Calculated properties

Mg₂ScCu (P4mm, no. 99) was studied in DFT-LDA, where its density of states within about 0.2 eV of the Fermi level equals 0.584 states/eV per atom.
Within vdW-DF-cx, In₂PSb (Cm, no. 8) is found to have a volume of 30.6 Å³ per atom.
Within r²SCAN, Ba2LaBiO6 (R-3) is found to have a static dielectric constant of 26.5.
CaPd₂AsP₃ (Imm2, no. 44) was studied in GGA-PBEsol, where its lowest optical phonon at the zone centre (negative if imaginary) equals 48.29 cm⁻¹.
Within SevenNet-0 (machine-learned potential), Mg₆Zn₂N (P4/mmm, no. 123) is found to have a shear modulus (Hill average) of 14.80 GPa, a Young's modulus (Hill average) of 40.27 GPa, an elastic constant C11 of 73.47 GPa, an elastic constant C12 of 38.81 GPa, an elastic constant C13 of 39.51 GPa and an elastic constant C33 of 54.80 GPa.
MgCdSeS (P1, no. 1) was studied in r²SCAN, where its electron effective mass equals 0.19 electron masses.
Cu2Sn2As3Sb (C2) was studied in GGA-PBEsol, where its volume equals 24.7 Å³ per atom.
Within GGA-PBEsol, TaAu₆Al (P4/mmm, no. 123) is found to have a formation energy of -0.04 eV per atom.
tetradymite-type Sb₂SeTe₂ (at 2 GPa) was studied in PBEsol+D3(BJ)-ATM, where its volume equals 27.3 Å³ per atom. Experimentally, Sb2SeTe2 (R-3m) at ambient pressure has a volume of 30.32 Å³/atom (302 K, diffraction).
Ag3CuIn2 (Pm) (+2.25% shear strain between [001] and [010]) was studied in GGA-PBEsol, where its lowest optical phonon at the zone centre (negative if imaginary) equals 60.31 cm⁻¹.
Sr2OsO6 (P-3) was studied in GGA-PBEsol (remark: doubtful), where its electron effective mass equals 0.94 electron masses.
Within PET-MAD-S 1.6 (machine-learned potential), SrCaPt₂Al (Imm2, no. 44) is found to have a bulk modulus of 67 GPa.
Within r²SCAN, La₆FeRuBi₂ (R3m, no. 160) is found to have a formation energy of -0.54 eV per atom.
Within PET-MAD-S 1.6 (machine-learned potential), AlIn3N2PAs (P1) (-2% uniaxial strain along [001]) is found to have a lowest optical phonon at the zone centre (negative if imaginary) of 83.68 cm⁻¹.
Within r²SCAN, Cu₂AuIn₂ (P3m1, no. 156) is found to have a volume of 17.8 Å³ per atom.
Within GGA-PBEsol, CoPSe (P213) (remark: doubtful) is found to have a static dielectric constant of 31.0.
Within optB86b-vdW, Mg₃PtPd₂ (P4/mmm, no. 123) is found to have a density of states within about 0.4 eV of the Fermi level of 0.271 states/eV per atom.
Within PBEsol+DMFT, Mg₂PtRhCu₄ (I4/mmm, no. 139) is found to have a largest lasting moment of a d shell in the paramagnet of 0.054 μB, a largest instantaneous moment of a d shell of 0.998 μB and a mass enhancement of the quasiparticles of 1.049.
PtTe5 (P-1) was studied in GGA-PBEsol, where its density of states within about 0.4 eV of the Fermi level equals 0.436 states/eV per atom.
Within GGA-PBEsol, chalcopyrite CuGaTe₂ (I4̄2d, no. 122) (+1% uniaxial strain along [100]) is found to have an energy relative to the unstrained cell of 0.396 meV/atom and a uniaxial stress, positive in tension of 0.479 GPa.
PdCu (P-6m2) was studied in GGA-PBEsol, where its phonon-limited resistivity at 300 K equals 3.2 μΩ cm. Experimentally, PdCu (Pm-3m) has a resistivity of 5.48 μΩ cm (polycrystal, 295 K, resistometry).
Within DSH, BaZnOTe (Cmcm, no. 63) is found to have a computed band gap of 2.87 eV.
Pd₂PtAl (P4/mmm, no. 123) was studied in SG4, where its elastic Debye temperature equals 321.8 K.
KBrCl₂ (P6₃/mmc, no. 194) was studied in HSE, where its computed band gap equals 3.70 eV.